Within DFT (LDA), a sheet of Hf2VSe6 in C2/m (1 layer) is found to have a magnetic moment of 0.1 μB per atom.

Within DFT-PBEsol, a CoCu(112̄0) slab in P6̄m2 (12.3-Å-thick slab) is found to have a magnetic moment of 0.8 μB per atom.

In experiments on NiTiO3 (R-3), the saturation moment per atom is 0.446 μB (in a saturating field, 1.5 K, pulsed-field magnetisation). Within optB88-vdW, NiTiO3 in R3c (remark: not the ground state) is found to have a magnetic moment of 0.4 μB per atom.

Within DFT-PBEsol, Fe₃Co₂Ni in P3̄m1 is found to have a magnetic moment of 2.1 μB per atom.

The (100) surface of FeCo2Ni2 in C2/m (7.1 Å film) was studied in DFT-PBEsol, where its magnetic moment equals 1.5 μB per atom.

The (100) surface of IrCo4 in C2/m (7.3 Å film) was studied in revPBE, where its magnetic moment equals 1.4 μB per atom.

Within optB88-vdW, VFe3N in P4/mmm (remark: doubtful) is found to have a magnetic moment of 0.7 μB per atom.

a MgNi₂O₃(101̄0) slab in P3̄m1 (5.1-Å-thick slab) was studied in DFT-PBEsol (remark: doubtful), where its magnetic moment equals 0.1 μB per atom.

Within WC, a CaCo₂As₂(100) slab in I4/mmm (4.0-Å-thick slab) is found to have a magnetic moment of 0.0 μB per atom.

A film with its surfaces parallel to the (100) planes of NiPt (approximately 9 Å thick, {111} in cubic notation, with ruthenium replacing the outermost platinum) was studied in BLYP, where its magnetic moment equals 0.7 μB per atom.

Within PBE+D3(BJ), CrBr2 in C2/m (remark: not the ground state) is found to have a magnetic moment of 1.3 μB per atom.

Within PW91, a (001) film of LaSe (about 9 Å thick, with Gd for the outermost La) is found to have a magnetic moment of 2.3 μB per atom.